1. RbPb2F5 (#139): r²SCAN+rVV10 mean electron effective mass 0.47 m_e
2. C4H10N4O2 (P21/c), +1.8% shear strain between [010] and [001]: r²SCAN+rVV10 computed smallest direct gap 4.744 eV
3. Rh3Ni3Ru2Al8 (#123), P4/mmm order with 50% unlike pairs: PBEsol density of states within about 0.4 eV of the Fermi level 0.348 states/eV per atom
4. Sr2SnTe3 (#164), on the lattice of Ca2SnTe3: MACE-MPA-0 (machine-learned potential) elastic constant C44 41.83 GPa, Poisson's ratio (Hill average) 0.288, longitudinal speed of sound in a polycrystal 3.786 km/s, transverse speed of sound in a polycrystal 2.064 km/s, elastic Debye temperature 213.4 K
5. ZrScTi2Ni8In4 (#139): PBEsol formation energy -0.43 eV/atom
6. stannite-type Cu2ZnSiTe4, +1.5% uniaxial strain along [110]: PBEsol (remark: doubtful: the gap is so narrow that the bands may be crossed or inverted) computed smallest direct gap 0.157 eV; vs measured: unstrained Cu2ZnSiTe4 (tetragonal, I-42m): band gap 1.47 eV
7. LiCo2SbSe4 (I-42m), -0.5% biaxial strain in the (001) plane: PBEsol density of states within about 0.2 eV of the Fermi level 0.827 states/eV per atom, energy relative to the unstrained cell 0.114 meV/atom, mean in-plane stress, positive in tension -0.189 GPa
8. MgTaPt2 (#225): r²SCAN (remark: without LO-TO splitting) highest zone-center phonon frequency 281 cm-1
9. Pb2Ag2Bi2Se3S3 (Pm): M05 computed band gap 2.34 eV
10. Y4ZrN5 (#87): r²SCAN+SOC volume 14.0 Å³/atom
11. Sr6Ca6SnSi5 (#174), -0.75% biaxial strain in the (0001) plane: PET-MAD-S 1.6+D3(BJ) (machine-learned potential) energy relative to the unstrained cell 0.873 meV/atom, mean in-plane stress, positive in tension -0.626 GPa
12. Mo3Se2S2Te2 (#8): r²SCAN+SOC (remark: doubtful) mean electron effective mass 0.70 m_e
13. InAl5NAs5 (Pmm2): r²SCAN formation energy -0.52 eV/atom
14. TaCrNb2C4 (C2/m): PBEsol density 9.269 g/cm³, mean distance to the nearest neighbour 2.145 Å, lattice constant a 10.18 Å, lattice constant b 3.114 Å, lattice constant c 5.357 Å, β of the conventional cell 100.0 °
15. Sc3Al3WO12 (R3): HSE06 computed smallest direct gap 5.070 eV
16. SnGePb4 (#8): AM05 density of states within about 0.2 eV of the Fermi level 0.227 states/eV per atom
17. WCl6 (R-3), at 1.5 GPa: r²SCAN+rVV10 volume 23.0 Å³/atom; vs measured: WCl6 (R-3) at ambient pressure: volume 25.50 Å³/atom (diffraction)
18. LaPb (#221): HSE06 volume 32.4 Å³/atom
19. Sc5Ag4Al (#123): MACE-MPA-0 (machine-learned potential) shear modulus (Hill average) 35.52 GPa, Young's modulus (Hill average) 91.17 GPa, elastic constant C11 99.50 GPa, elastic constant C12 54.33 GPa, elastic constant C13 58.14 GPa, elastic constant C33 90.74 GPa
20. In6WO12 (#148), -1.5% biaxial strain in the (11-20) plane: PET-MAD-S 1.6 (machine-learned potential) energy relative to the unstrained cell 4.594 meV/atom, mean in-plane stress, positive in tension -3.912 GPa
21. CaAgTeF (#129), +1% uniaxial strain along [001]: HSE06 computed smallest direct gap 2.136 eV, energy relative to the unstrained cell 0.265 meV/atom, uniaxial stress, positive in tension 0.513 GPa
22. Y4AuCd (#123): r²SCAN elastic constant C33 66.69 GPa, elastic constant C44 35.81 GPa, Poisson's ratio (Hill average) 0.307, longitudinal speed of sound in a polycrystal 3.661 km/s, transverse speed of sound in a polycrystal 1.931 km/s, elastic Debye temperature 211.8 K
23. CaMgZr2O6 (#31): PBEsol computed smallest direct gap 4.097 eV
24. Ga8AsP3Sb4 (#5), on the lattice of Al8AsP3Sb4: LAK computed smallest direct gap 1.258 eV
25. Ba2WTiO6 (#225): LDA density of states within about 0.2 eV of the Fermi level 0.277 states/eV per atom
26. fluorite AmO2: PBEsol+SOC net magnetic moment 1.55 μB/atom
27. Rh2CoIn (I4/mmm): SevenNet-l3i5 (machine-learned potential) (remark: doubtful: it relaxed to a cell whose proportions differ from the given one's by over 8%) bulk modulus 154 GPa
28. AgBi2 (#164): PBEsol+D3 volume 26.6 Å³/atom
29. Co2FeAl (#225), +2.4% biaxial strain in the (110) plane, other dimensions held: PBEsol+DMFT largest lasting moment of a d shell in the paramagnet 2.580 μB, largest instantaneous moment of a d shell 2.788 μB
30. In4AlP2Sb3 (#5), +3.6% shear strain between [001] and [010]: r²SCAN hole mass (harmonic mean over directions) 0.120 m_e, energy relative to the unstrained cell 4.507 meV/atom, shear stress 1.347 GPa
31. HfZrSi2As2 (#99), on the lattice of HfZrGe2As2: PBEsol density of states within about 0.2 eV of the Fermi level 0.363 states/eV per atom
32. Cu3PTe4 (#215): MACE-MPA-0 (machine-learned potential) volume 26.3 Å³/atom